DFT results

compound, symmetry, case, theory, remark, result, experimental value
AlFeLa₂O₆, "R3̄, No. 148", +3% biaxial strain in the (0001) plane, DFT-PBEsol, -, density of states N(E) averaged over approximately EF ± 0.2 eV 0.537 states/eV per atom; degree of spin polarisation around EF -99.99 %; avg. in-plane stress (+ = tension) 10.03 GPa, -
ordered Rb₀.₅Na₀.₅F, "R3̄m, No. 166", -, SevenNet-0+D3(BJ) (machine-learned potential), -, lowest Γ-point phonon frequency excluding acoustic modes (imaginary reported as negative) 104.4 cm^-1, -
IrOS, "Cmmm, No. 65", -, vdW-DF-C09, -, density of states N(E) averaged over approximately EF ± 0.2 eV 0.565 states/eV per atom, -
AlGeY, "Cmcm, No. 63", -, vdW-DF-cx, doubtful: it includes the strain energy of another functional's geometry, ΔEf -0.73 eV atom⁻¹, -
FeNi, "P4/nmm, No. 129", -2% biaxial strain in the (110) plane, WC, -, density of states N(E) averaged over approximately EF ± 0.2 eV 0.937 states/eV per atom; ⟨vF⟩ 2.938 10⁵ m/s; degree of spin polarisation around EF -35.31 %; maximum site-projected spin moment 2.525 Bohr magnetons, "unstrained FeNi (alloy, Fm-3m): ordered moment = 2.6 μB (for Fe, neutron diffuse scattering)"
Ti7Nb2, P-6m2, -, DFT (LDA), -, density of states N(E) averaged over approximately EF ± 0.2 eV 1.320 states/eV per atom, -
Co₄MoTi, "F4̄3m, No. 216", -, DFT (r2SCAN), -, density of states N(E) averaged over approximately EF ± 0.2 eV 1.625 states/eV per atom, -
Sn, Imma, -, revPBE+D3(BJ), -, density of states N(E) averaged over approximately EF ± 0.4 eV 0.476 states/eV per atom, -